## orthorhombic Mo₃Mn₃B₈(111) surface (Pmm2, #25)
DFT (r2SCAN) results
surface energy: 2.15 J m-2

## triclinic Fe₇Co₄Ga (P-1, #2)
DFT (r2SCAN) results
atomic volume: 11.7 Å³/atom

## vulcanite CuTe (Pmmn)
r²SCAN+rVV10 results
E_f: -0.07 eV per atom
measured: formation enthalpy -23.6 kJ/mol (powder, 298 K, emf)

## Magnéli phase V₈O₁₅
r²SCAN+U results
calculated bandgap energy: 0.00 eV

## tetragonal Zr₃GeO₈ (I-42m, #121)
DFT (r2SCAN) results
calculated bandgap energy: 4.60 eV

## cubic BaHg (Pm-3m, #221)
optB86b-vdW results
atomic volume: 35.0 Å³/atom

## FeSi-type OsSi (P213)
hybrid DFT (HSE06) results
HSE06 bulk modulus: 247 GPa
shear modulus calculated with the HSE06 hybrid functional: 105 GPa
E (HSE06): 276 GPa

## triclinic C₄P₂F₁₂ (P-1, #2)
r²SCAN+rVV10 results
shear modulus μ: 6 GPa
modulus of elasticity: 15 GPa

## monoclinic Hf₂CoAs(012) surface (P2₁/m, #11)
DFT (r2SCAN) results
WF: 3.93 eV

## cubic TiNiSb (F-43m, #216)
DFT (r2SCAN) results
shear modulus μ: 66 GPa
modulus of elasticity: 169 GPa

## monoclinic Sr₆Y₂Al₄O₁₅ (P2/c, #13)
DD-r²SCANH with spin-orbit coupling results
minimum direct energy gap less the fundamental gap with the dielectric-dependent hybrid DD-r²SCANH: 0.00 eV

## orthorhombic MgCo₂Mn₂O₈ (Imm2, #44)
r²SCAN+U results
net magnetic moment μ: 0.00 Bohr magnetons per atom

## orthorhombic AcTaO₄ (Cmc2₁, #36)
hybrid DFT (HSE06) results
calculated minimum direct band gap: 4.84 eV

## TiGaGe (Cmcm)
DFT (r2SCAN) results
shear modulus μ: 78 GPa
modulus of elasticity: 192 GPa

## rhombohedral MgMoF₆ (R-3, #148)
r²SCAN+U results
remark: the magnetic order is undecided
maximum local magnetic moment: 1.13 μB
magnetic polarization J: 0.22 T
lowest energy among non-FM spin configurations, referenced to FM: 0.0 meV per magnetic atom

## TiTa2C2 (C2/c)
DFT (r2SCAN) results
ρ: 11.37 g cm⁻³
formation energy with respect to competing phases: 121 meV atom⁻¹
E_coh per atom: 7.90 eV per atom
DOS at E_F: 0.55 per eV per atom

## tetragonal HfCoGa₂ (I4mm, #107)
r²SCAN+DMFT at 600 K with a fixed double counting, paramagnetic results
DMFT bandgap E_g in the PM phase: 0.0 eV
mass renormalisation factor within DMFT: 1.19
DMFT-calculated electronic heat capacity coefficient per f.u.: 4.1 mJ/(mol K²)
instantaneous local moment from dynamical mean-field theory: 1.39 μB
long-lived local magnetic moment (DMFT): 0.19 μB

## Tl₂Pt₂O₇ pyrochlore
DFT (r2SCAN) results
shear modulus μ: 93 GPa
modulus of elasticity: 242 GPa

## tetragonal ScSn₂ (I4₁/amd, #141)
DFT (r2SCAN) results
net magnetic moment μ: 0.00 Bohr magnetons per atom

## CrB-type BaPb (Cmcm)
DFT (LDA) results
bulk modulus B_0: 31 GPa

## orthorhombic Ca₂HfO₄ (Pbam, #55)
PET-MAD corrected by r²SCAN results
thermal expansion anisotropy (α_max − α_min along the cell axes) from 300 K to 1200 K in MD with a DFT-corrected potential: 2.9 ppm/K
magnitude of the average coefficient of linear thermal expansion between 300 and 1200 K: 12.69 ppm/K

## monoclinic Zr₂CoP (P2₁/m, #11)
DFT (r2SCAN) results
ρ: 6.77 g cm⁻³
formation energy with respect to competing phases: 13 meV atom⁻¹
E_coh per atom: 5.82 eV per atom
DOS at E_F: 0.66 per eV per atom

## monoclinic RbBS₃ (P2₁/c, #14)
DFT (r2SCAN) results
atomic volume: 23.9 Å³/atom
measured: volume 23.33 Å³/atom (diffraction)

## chalcopyrite silver selenogallate
DFT (r2SCAN) results
atomic volume: 24.9 Å³/atom
measured: volume 24.42 Å³/atom (diffraction)

## rhombohedral CaPb₃Te₄ (R-3m, #166), start: HSE06
G0W0@HSE06 with spin-orbit coupling results
G0W0 class margin: 0.69 eV
E_inv (G0W0, negative for inverted bands): 0.69 eV

## orthorhombic CsNiInF₆ (Imma, #74)
r²SCAN+U results
maximum local magnetic moment: 1.74 μB
magnetic polarization J: 0.00 T
lowest energy among non-FM spin configurations, referenced to FM: -13 meV per magnetic atom

## cubic ScPtBi (F-43m, #216)
DFT (r2SCAN) results
ρ: 10.92 g cm⁻³
formation energy with respect to competing phases: -166 meV atom⁻¹
E_coh per atom: 5.05 eV per atom
DOS at E_F: 0.01 per eV per atom

## orthorhombic Na₄AgCl₅ (Immm, #71)
hybrid DFT (HSE06) results
calculated bandgap energy: 4.28 eV

## tetragonal Ti₃WN₄ (P4mm, #99), spin-paired calculation
DFT (r2SCAN) results
atomic volume: 9.6 Å³/atom

## trigonal Li₂BaSe₂ (P-3m1, #164)
DFT (r2SCAN) results
net magnetic moment μ: 0.00 Bohr magnetons per atom

## monoclinic MgZr₂O₅(510) surface (C2/c, #15)
DFT (r2SCAN) results
remark: perhaps lowered by a distortion
surface energy: 1.17 J m-2

## monoclinic Na₆TeO₆ (sodium orthotellurate) (P2₁/c, #14)
diffusion Monte Carlo on cohesion (with LDA's fixed nodes) results
DMC cohesive energy: 3.51 eV per atom